Simulation summary

Compound & Space group & Case & Theory & Remark & Result & experiment \\
\hline
MgCdZn$_{2}$Se$_{4}$ & P3m1, trigonal & - & DFT-LDA & - & mean atomic volume 24.4 Å^3/atom & - \\
3R-MoSSe & - & [11$\bar{2}$0] axis strained uniaxially by +1% & vdW-DF2 & - & lowest ω$_{opt}$(Γ) (< 0 if imaginary) 174.7 1/cm & - \\
TiZr2Ta5Si4 & Cmm2 & -3% uniaxial strain along [010] & r2SCAN meta-GGA & - & longest Si bond length in the first coordination shell 2.684 Å; average transverse strain 0.754 % & - \\
MgAl3B8 & Pmmm & +3.6% biaxial strain in the (001) plane, other dimensions held & GGA-PBEsol & - & density of electronic states g(E) within roughly 0.4 eV on either side of the Fermi level 0.124 states/eV per atom; energy relative to the unstrained structure 31.32 meV/atom; average in-plane normal stress (+ tensile, − compressive) 14.79 GPa & - \\
KLiNb$_{2}$O$_{6}$ & R3, rhombohedral & in the LiAgNb$_{2}$O$_{6}$ lattice & WC & - & m$_{e}$* 2.19 m0 & - \\
CdZn$_{3}$O$_{4}$ & Amm2, orthorhombic & in the MgZn$_{3}$O$_{4}$ lattice & HSE06@PBE & - & calculated VBM–CBM gap 1.98 eV & CdZn3O4 (alloy, P63mc): band gap = 2.46 eV (film, near-band-edge luminescence) \\
cobalt dichloride & - & two-dimensional structure, ε = +1.5% along the shortest lattice translation, zero transverse strain & r2SCAN meta-GGA & - & CBM depth below vacuum 5.42 eV & - \\
Pb$_{2}$TiSnO$_{6}$ & P4mm, tetragonal & - & DFT-LDA & doubtful: it relaxed to a cell whose proportions differ from the given one's by over 8% & enthalpy of formation -2.06 eV atom⁻¹ & - \\